First-principles data

NiSn8 intermetallic [P-62m, No. 189] by vdW-DF2 -> average volume per atom 31.2 Å3/atom
La4Cu4As3P [Imm2], at 1.5 GPa by r2SCAN -> average volume per atom 20.8 Å3/atom
strontium silver telluride (SrAg2Te2) [I4/mmm, No. 139] by r2SCAN+D3(BJ) -> average volume per atom 27.1 Å3/atom
Ta2MoMn [Fm-3m] by HSE06 -> average volume per atom 15.4 Å3/atom
nitrogen (N) [Cmcm, No. 63] by HSE06+D3 -> average volume per atom 21.3 Å3/atom
WNi5Al4 intermetallic [P4/mmm, No. 123], -3% biaxial strain in the (001) plane by HSE06 -> average volume per atom 11.8 Å3/atom
SrPtPb6 [P4/mmm] by r2SCAN -> average volume per atom 31.8 Å3/atom
K2Se5 [C2/m] by PBEsol -> average volume per atom 27.7 Å3/atom
cadmium mercury zinc telluride (CdHgZn3Te5) [R3m, No. 160] by PBEsol -> average volume per atom 30.5 Å3/atom
TiNi2Al5 [P2/m] by EAM (force field) -> average volume per atom 15.4 Å3/atom
LiNbPt2 intermetallic [P4/mmm, No. 123] by BEEF-vdW -> average volume per atom 14.9 Å3/atom
MgPd5Cu2 intermetallic [I4/mmm, No. 139] by r2SCAN+rVV10 -> average volume per atom 14.0 Å3/atom
cadmium tin mercury telluride (Cd2SnHg3Te6) [Cm, No. 8] by PBEsol -> average volume per atom 27.7 Å3/atom
Zn8AlGa intermetallic [C2/m, No. 12], -0.5% biaxial strain in the (001) plane by r2SCAN+D4 -> average volume per atom 14.5 Å3/atom
Ba4Ge2N4Br2ICl [P1] by MACE-MPA-0 (machine-learned potential) -> average volume per atom 29.3 Å3/atom
hafnium palladium silicide (HfPdSi) [Pnma, No. 62], +1.5% biaxial strain in the (001) plane by r2SCAN -> average volume per atom 16.3 Å3/atom [expt.: unstrained HfPdSi (Pnma): volume 16.05 Å³/atom (diffraction)]
α-tin monoselenide by rev-vdW-DF2 -> average volume per atom 27.4 Å3/atom [expt.: SnSe (Fm-3m): volume 27.27 Å³/atom (diffraction)]
lanthanum titanium antimonide (La3TiSb5) [P6_3/mcm, No. 193] by PBEsol -> average volume per atom 26.6 Å3/atom
LiZnCdGaSe4 [I-4] by PET-OMat-S (machine-learned potential) -> average volume per atom 25.3 Å3/atom
D0a MoNi3, +2.4% biaxial strain in the (001) plane by HSE06 -> average volume per atom 11.8 Å3/atom [expt.: unstrained MoNi3 (Pmmn): volume 11.90 Å³/atom (diffraction)]
Hf4IrNi3 intermetallic [R-3m, No. 166] by MACE-MPA-0 (machine-learned potential) -> average volume per atom 16.6 Å3/atom
tungsten ruthenium cobalt silicide (WRu3CoSi5) [P4mm, No. 99], -2.4% biaxial strain in the (001) plane by PET-OMat-S (machine-learned potential) -> average volume per atom 12.3 Å3/atom
Pb7S5Se2 [C2/m], -1.5% biaxial strain in the (001) plane by PBEsol -> average volume per atom 26.0 Å3/atom
neptunium nickel silicide (NpNi2Si2) [I4/mmm, No. 139] by r2SCAN -> average volume per atom 14.9 Å3/atom